We ran PBE+U on Na₂CdVF₇ (#74) and found that its mean atomic volume is 15 Å3/atom.
When GeSi₃ (#156) is calculated with PET-OMAD-S (machine-learned potential), the mean atomic volume is 21 Å3/atom.
We ran LDA on InB₅P₆ (#189) and found that its mean atomic volume is 17 Å3/atom.
We ran r2SCAN on ZrGeO4 (P4/mmm) and found that its mean atomic volume is 10 Å3/atom. In the lab, ZrGeO4 (I41/a) shows a volume of 10.41 Å³/atom (diffraction).
When RuNi₂Ge₆ (#164) is calculated with PET-OMat-S (machine-learned potential), the mean atomic volume is 16 Å3/atom.
When AlNbO₄ (#115) (at 10 gigapascals) is calculated with PBEsol, the mean atomic volume is 9 Å3/atom.
We ran PBEsol on GaAl2PAs2 (P3m1) and found that its mean atomic volume is 22 Å3/atom.
We ran PBEsol on RuMn3Se8 (R-3) and found that its mean atomic volume is 16 Å3/atom.
We ran PBE on In (#229) and found that its mean atomic volume is 28 Å3/atom. When In (I4/mmm) is measured, the volume is 26.02 Å³/atom (diffraction).
When Pb₃HgMgTe₅ (#160) is calculated with PET-OMat-S (machine-learned potential), the mean atomic volume is 32 Å3/atom.
We ran PBEsol on Zr₃Mo₃GaSn (#146) (+0.75% strain applied along the [11̄00] axis) and found that its mean atomic volume is 18 Å3/atom.
We ran r2SCAN on HfNbTi₂Si₄ (#47) (at 2.5 gigapascals) and found that its mean atomic volume is 15 Å3/atom.
When WMoSSe₃ (#156) ((0001) plane strained biaxially by +1.5%) is calculated with PET-OMat-S+D3(BJ) (machine-learned potential), the mean atomic volume is 20 Å3/atom.
We ran PBE on HfWO₄ (#123) and found that its mean atomic volume is 11 Å3/atom.
When Y2Sc2GaN5 (Cm) is calculated with PBEsol, the mean atomic volume is 12 Å3/atom.
We ran GFN1-xTB (tight binding) on In4P3N (P-43m) (-0.8% biaxial strain in the (001) plane) and found that its mean atomic volume is 24 Å3/atom.